Crystal & Symmetry & Case & Theory & Calculated energy gap [eV] & lab value \\
\hline
C14H4S12 & P-1 & +2% uniaxial strain along [010] & M06-HF & 7.09 & - \\
monoclinic Hg$_{4}$CdMgS$_{6}$ & #8 & +1.6% strain applied along the [100] axis & HSE06 & 1.35 & - \\
monoclinic MnCdS$_{2}$ & #8 & (100) biaxial strain, ε = +1% & HSE06 & 2.70 & unstrained Mn0.5Cd0.5S (alloy): optical gap 2.24 eV (powder, direct-gap plot, (αhν)^2, diffuse reflectance Tauc plot) \\
orthorhombic HfAg$_{2}$Rb$_{2}$Se$_{4}$ & #21 & - & HSE06 & 2.48 & - \\
GdAg2In & Fm-3m & +2.25% shear strain between [110] and [001] & HSE06 & 0.00 & - \\
tetragonal SnCuAg & #139 & - & HSE06 & 0.00 & - \\
monoclinic Bi$_{4}$SnS$_{7}$ & #8 & - & B3PW91 & 1.43 & - \\
rhombohedral NaBrF$_{2}$ & #166 & under an applied pressure of 10 GPa & GLLB-SC & 2.37 & - \\
C6H6N2O5 & P21/c & at 2 GPa & HSE06+D3 & 4.20 & - \\
AgPbSBr & P4/nmm & - & HSE06 & 0.00 & - \\
tetragonal SnInAg$_{4}$Sb$_{2}$ & #115 & - & rMS-RPBEl & 0.00 & - \\
In3GaAs4 & I4/mmm & +1.6% biaxial strain in the (001) plane & HSE06 & 0.00 & unstrained In0.75Ga0.25As (alloy, F-43m): band gap 0.57 eV (12 K, band-to-band photoluminescence peak) \\
monoclinic C$_{7}$H$_{8}$S & #4 & under an applied pressure of 4 GPa & rMS-RPBEl & 3.76 & - \\
monoclinic MgPbSe$_{2}$ & #12 & - & PBEsol & 0.58 & - \\
tetragonal TaZrScO$_{6}$ & #102 & [001]–[110] shear strain: +1.5% & HSE06 & 4.89 & - \\
trigonal Mg$_{8}$Mn$_{3}$Hf & #156 & - & PBEsol & 0.00 & - \\
Ti3VAu2 & Cm & - & HSE06 & 0.00 & - \\
orthorhombic SnNa$_{2}$Br$_{4}$ & #65 & - & WC & 2.65 & - \\
orthorhombic Ga$_{3}$PAs$_{2}$ & #71 & at the lattice parameters of In$_{3}$PAs$_{2}$ & r²SCAN-L & 0.00 & - \\
trigonal Bi$_{2}$Se & #164 & [11-20]–[1-100] shear strain: +0.75% & LDA & 0.00 & - \\
orthorhombic Al$_{5}$AuMoTa & #25 & (100) biaxial strain, ε = -0.5% & vdW-DF-cx & 0.00 & - \\
monoclinic CuGeSiP$_{3}$ & #8 & Cm atomic arrangement with 57% mixed pairs & HSE06 & 0.00 & - \\
cubic NbHf$_{3}$N & #221 & - & MS0 & 0.00 & - \\
tetragonal NiIrMnTi & #131 & at the lattice parameters of TiMnIrRu & PBEsol & 0.00 & - \\